Ti5Al2 [C2/m], (112) surface | DFT-r2SCAN | E_vac − EF: 4.34 eV
Ba3SiO5 [#140] | DFT-HSE06 | calculated energy band gap: 5.01 eV
YTa2N4 [#63], (130)-oriented surface | DFT-r2SCAN | E_vac − EF: 2.41 eV
Zr4InGe7 [Pmm2], neutral Zr vacancy | DFT-r2SCAN | net magnetic moment of the vacancy supercell relative to the pristine supercell: 0.00 Bohr magnetons
Nb4GaC2 [Cmcm] | DFT-r2SCAN | volumetric mass density: 7.91 g/cm^3 | formation energy ΔEcp relative to the most competing phases: 26 meV per atom | E_coh per atom: 6.85 eV per atom | D(EF): 0.42 per eV per atom
orthorhombic FeGaO3 | r2SCAN+U | bulk modulus B: 193 GPa; vs experimental value: bulk modulus 226 GPa (Pc2_1n)
MnAu2 [#139] | DFT-r2SCAN (remark: the magnetic order is undecided) | maximum local magnetic moment: 4.16 Bohr magnetons | volume magnetization μ0M: 0.98 T | absolute spin polarisation at the Fermi level: 15 % | E(lowest non-FM order) − E(FM): 1 meV per magnetic atom; vs experimental value: ordered moment 3.6 μB (powder, for Mn, 0 K, neutron diffraction), saturation moment per atom 1.16 μB (in a saturating field, field-induced ferromagnetic state, above 20 kOe)
PdAs2 [#58] | DFT-r2SCAN | calculated energy band gap: 0.00 eV